Computed values

r²SCAN run on CaRhO3 in Cmcm finished: density = 5.72 g/cm³, energy above competing phases = -24 meV/atom, cohesive energy = 5.13 eV/atom, states at Fermi level = 0.29 per eV per atom
r²SCAN run on cubic FeGe53 in F-43m finished: volume = 23 Å³/atom
r²SCAN run on MAB phase AlMn2B2(010) finished: surface energy = 1.9 J/m2
HSE06 run on monoclinic Fe9Ca4O17 in C2 finished: calculated least direct gap = 0.83 eV, density = 4.42 g/cm³, energy above competing phases = 9 meV/atom
r²SCAN run on monoclinic Sc6S5 in C2/m finished: adsorption energy of OOH by r2SCAN = 1.87 eV
r²SCAN+rVV10 run on alpha-GeTe in R3m, neutral Te-site vacancy, μ_Te at the Te-rich limit finished: formation energy = 2.1 eV
HSE06 run on rhombohedral Mn2La3Sb3O14 in R-3m (remark: the magnetic order is undecided) finished: largest atomic moment = 4.29 μB, magnetisation = 0.00 T, lead of parallel spins over the best other order = -1 meV per magnetic atom
r²SCAN+rVV10 run on trigonal InGeTe3(10-13) in P-31m finished: surface energy = 0.2 J/m2
r²SCAN+rVV10 run on ErAsSe in P4/nmm (remark: 4f moments left out) finished: net magnetic moment = 0.0 μB/atom
r²SCAN run on orthorhombic In5Sc3 in Cmmm finished: formation energy = -0.5 eV/atom
HSEsol run on K7AgCa8Bi8Cl48 in P-3 finished: calculated band gap = 4.7 eV
r²SCAN run on monoclinic TcSc23Y8O48 in P2 finished: volume = 13 Å³/atom
PBEsol run on orthorhombic Mo4N3(001) in Imm2 finished: surface energy = 2.6 J/m2
G₀W₀@r²SCAN, before the exciton run on cubic double perovskite TaHoBa2O6 (remark: 4f levels left out) finished: calculated band gap by G0W0, before the exciton = 5.56 eV
r²SCAN+rVV10 run on tetragonal YbB4 in P4/mbm finished: volume = 10 Å³/atom
r²SCAN run on rhombohedral Ni3Se8 in R-3 (remark: the magnetic order is undecided) finished: net magnetic moment = 0.1 μB/atom
r²SCAN run on Sc3Si in P42/n, (201) surface finished: surface energy = 1.4 J/m2
r²SCAN run on orthorhombic NiBaF4 in Cmc2_1 finished: formation energy = -3.2 eV/atom
RPBE run on monoclinic Pd5Ge(001) in C2/m finished: surface energy = 1.1 J/m2
r²SCAN+rVV10 run on orthorhombic MoB4(110) in Immm finished: work function = 5.0 eV
r²SCAN run on orthorhombic IrMn2(131) in Cmcm (remark: on (131), O next to Mn, H to Ir) finished: energy of H2O's fragments side by side in r2SCAN = -1.79 eV
HSE06 run on rhombohedral ZnBa2TeO6 in R-3m finished: calculated band gap = 3.9 eV; vs experiment: band gap 3.52 eV (12-layer polytype, powder, UV-visible absorption)
r²SCAN run on hexagonal Hf3CuN2 in P6_3/mmc finished: bulk modulus = 197 GPa
r²SCAN+rVV10 run on orthorhombic Sc6BiS4 in Cmcm finished: bulk modulus = 94 GPa